Task: estimate the DFT (PBE) result for δ2-molybdenum mononitride.
Answer: V/N 10.0 Å^3/atom
Experiment gives MoN (P63mc) a volume of 10.01 Å³/atom (diffraction).

Q: What does DFT (r2SCAN) give for trigonal S₄SeTeZn₆ (P3m1)?
A: The V/N is 21.5 Å^3/atom.

Task: estimate the PBE+D3(BJ) result for trigonal S₇SeW₄ (P3m1) (under uniaxial strain of +2.4% in the [11̄00] direction).
Answer: calculated E_g 0.69 eV

Task: estimate the DFT (PBE) result for orthorhombic Ag₂La (Imma).
Answer: calculated E_g 0.00 eV

Task: estimate the PBE+D3(BJ) result for tetragonal Cd₃O₈Sn₃Zn₂ (P4mm) (pressure: 3 GPa).
Answer: unit-cell parameter a 3.952 angstrom, c-axis lattice parameter 14.68 angstrom, ρ 6.899 g/cc, mean nearest-neighbour distance 2.147 angstrom, minimum first-shell distance around Sn 2.189 angstrom and d_max from Sn to its first coordination shell 2.337 angstrom

Q: What does DFT (LDA) give for WMoS2Se2 (Cm) (+0.5% biaxial strain in the (100) plane)?
A: The calculated E_g is 0.69 eV.
Measurements on WMoS2Se2 (alloy, P63/mmc) find an optical gap of 1.74 eV (nanostructure, UV-Vis absorbance).

Task: estimate the PBE+D3(BJ) result for trigonal CdSe₂Zn (P3m1) (under uniaxial strain of +1.5% in the [0001] direction).
Answer: calculated E_g 0.60 eV
Experiment gives unstrained CdSe2Zn (alloy, F-43m) a band gap of 2.1 eV (experimental value quoted from Adachi's 2009 compilation).

Q: What does DFT (LDA) give for Sb2As2Se3Te3 (Pm) (remark: doubtful: the gap is so narrow that the bands may be crossed or inverted)?
A: The calculated lowest direct band-gap energy E_dir is 0.330 eV.

Q: What does DFT (PBEsol) give for B2 PdZn (Pm3̄m)?
A: The V/N is 13.7 Å^3/atom.
Experimentally, PdZn (P4/mmm) has a volume of 14.06 Å³/atom (diffraction).

Q: What does CHGNet 0.3.0 (machine-learned potential) give for trigonal Mg₃SSeTe (P3m1) (under uniaxial strain of -0.5% in the [112̄0] direction)?
A: The V/N is 27.8 Å^3/atom.

Task: estimate the r²SCAN+D3(BJ) result for triclinic NbS₈TaW₂ (P1) (-1% (100) biaxial strain).
Answer: unit-cell parameter a 3.218 angstrom, lattice constant b 5.589 angstrom, c-axis lattice parameter 12.65 angstrom, ρ 6.770 g/cc, mean nearest-neighbour distance 2.411 angstrom and minimum first-shell distance around Ta 2.432 angstrom

Q: What does GFN1-xTB (tight binding) give for CuPt-ordered AsIn₂P (under uniaxial strain of -1% in the [0001] direction)?
A: The lowest zone-center optical phonon frequency (negative if imaginary) is 27.19 1/cm.

Task: estimate the MEAM (force field) result for Fe7Co6Ni (P2/m) (-0.5% biaxial strain in the (001) plane).
Answer: strain energy per atom 0.384 meV per atom and ⟨σ_∥⟩ (tension positive) -1.036 GPa

Q: What does DFT (PBE) give for rhombohedral Hf₃N₄Ti (R3̄m) (+0.8% (101̄0) biaxial strain)?
A: The V/N is 11.3 Å^3/atom.

Task: estimate the DFT (PBE) result for tetragonal SSeZn₂ (P4̄m2) (+1.5% (110) biaxial strain).
Answer: electron band mass 0.12 mₑ

Task: estimate the PBE0 result for HfSnO4 (Cm).
Answer: calculated E_g 5.04 eV

Q: What does DFT (r2SCAN) give for tetragonal silver aluminate (AgAlO₂) (P4/mmm) (constrained to the AgGaO₂ lattice) (remark: doubtful)?
A: The density of states within about 0.2 eV of the Fermi energy is 0.094 states/eV per atom.

Task: estimate the GW (G0W0 from PBE) result for tetragonal AsMgNa (P4/nmm) (under uniaxial strain of -0.5% in the [100] direction).
Answer: calculated lowest direct band-gap energy E_dir 1.859 eV

Q: What does GFN1-xTB (tight binding) give for PbSi2N4 (Cc)?
A: The B_0 is 145 GPa.

Q: What does DFT (PBEsol) give for a 2D sheet of S₂SnTe₂Zr?
A: The density of states within about 0.2 eV of the Fermi energy is 0.285 states/eV per atom.

Q: What does DFT (r2SCAN) give for FeNiO3 (R-3)?
A: The magnetic moment per atom is 0.40 μ_B/atom.

Q: What does DFT (r2SCAN) give for monoclinic Ba₂F₉FeGa (P2₁)?
A: The largest atomic spin magnetic moment is 3.680 Bohr magnetons.

Task: estimate the DFT (r2SCAN) result for a 2D sheet of BrIPb.
Answer: electron band mass 0.32 mₑ

Q: What does MS2 give for BaSrHf2O6 (Imm2) (remark: doubtful: it includes the strain energy of another functional's geometry)?
A: The E_f is -3.54 eV per atom.